First-principles data

[r²SCAN] orthorhombic NiPd2Co in Pmmm: net magnetic moment μ = 0.9 μ_B/atom
[PBEsol] CuAl2, (101)-oriented film, with a thickness of about 10 Å: calculated band gap = 0.0 eV
[LDA] hexagonal Ca4Sb2Se in P-6m2, Sn substitutional on Sb, 25% Sn substitution (remark: doubtful: the moment doesn't fit the electron count, so bands are partly filled on this k-mesh): total spin magnetic moment of the cell = 0.900 Bohr magnetons, maximum site-projected spin moment = 0.105 Bohr magnetons
[HSE06] trigonal AlIn2P3 in P3m1, neutral P vacancy (next to 3 Al and 1 In), 24-atom simulation cell: calculated widest band gap in the vicinity of the Fermi level = 0.504 eV, calculated energy separation between the highest filled and lowest empty states = 0.000 eV
[optB86b-vdW] monoclinic ordered GeS0.5Se0.5 in P21/m, ultrathin sheet, layer count 4: calculated band gap = 1.2 eV; vs lab value: bulk GeS0.5Se0.5 (alloy, Pnma): band gap = 1.38 eV (polarised absorption and photoreflectance)
[PBE] rhombohedral Sc3YO6 in R3, neutral Sc vacancy (site 3 of 3), 40-atom simulation cell: average displacement of first-nearest-neighbor atoms away from the defect site = 0.239 Å, maximum host-atom displacement = 0.378 Å
[PBE] monoclinic Al2GaAs2P(010) surface in Cm, film 4.0 angstroms in thickness: average nearest-neighbor distance = 2.356 Å, film thickness (nucleus to nucleus) = 2.582 Å, shortest nearest-neighbor distance = 2.305 Å
[PBE] face-centered cubic Al(111) surface, film 7.0 angstroms in thickness: surface energy per unit area = 0.8 J m⁻²; vs lab value: Al (Fm-3m): mean surface energy = 0.98 J/m²
[optB88-vdW] trigonal ordered Cd0.5Zn0.5Te in P3m1: calculated widest band gap in the vicinity of the Fermi level = 0.595 eV, calculated energy separation between the highest filled and lowest empty states = 0.595 eV
[PBE] orthorhombic Mo3TiCN(100) surface in Imm2, film 8.5 angstroms in thickness: average nearest-neighbor distance = 2.059 Å, film thickness (nucleus to nucleus) = 6.671 Å, shortest nearest-neighbor distance = 1.989 Å
[PET-OMAD-S (machine-learned potential)] monoclinic GaInS3(001) surface in C2/m, film 14.0 angstroms in thickness: surface energy per unit area = 0.7 J m⁻²
[PBE] Ni6GaSn in P-6m2, neutral Ni vacancy (site 2 of 2), 24-atom cell, from the pure elements: formation enthalpy = 0.9 eV
[PBE] CoIrSi2, (001)-oriented film, ca. 9 Å thick, outermost iridium exchanged for palladium: calculated band gap = 0.0 eV
[revTPSS] TiMoSi2 in Pmm2, Ge substituting for Si (next to 2 Mo, 6 Si and 4 Ti), 1 in 16 (remark: doubtful: it includes the strain energy of another functional's geometry): substitutional energy = 0.2 eV
[PBE] YPbPS in P4/mmm, (110) surface, 8.7 Å film: surface energy per unit area = 0.5 J m⁻²
[PBE] monoclinic ordered GaP0.5As0.5 in Cm: calculated band gap = 0.7 eV; vs lab value: GaP0.5As0.5 (alloy, F-43m): band gap = 2.05 eV